3R-CuLaO2 by PBEsol -> cell volume per atom 17.7 Å³/atom [experimental value: volume 18.10 Å³/atom (diffraction)]